Computed values

tetragonal SnNiIn (P4₂/mmc) / r²SCAN / atomic volume 20 Å³ per atom
triclinic Ga₃AlIn₂N₆ (P1) / GGA-PBEsol / atomic volume 12 Å³ per atom
tetragonal Sn₃SSeTe (I4mm) / GGA-PBEsol / atomic volume 27 Å³ per atom
Rh2AgSn (Fm-3m) / HSE06 / atomic volume 16 Å³ per atom
monoclinic In₅PBi₂Sb₂ (C2/m) / vdW-DF-cx / atomic volume 28 Å³ per atom
orthorhombic TiHf₂GeO₈ (Cmmm) / r²SCAN / atomic volume 11 Å³ per atom
chalcopyrite zinc tin antimonide, biaxial ε_∥ = +3.6%, (001) plane / AM05 / atomic volume 32 Å³ per atom
SnO (Pca21), at 4 GPa / LDA / atomic volume 15 Å³ per atom [experimental value: SnO (P4/nmm) at ambient pressure: volume = 17.48 Å³/atom (diffraction)]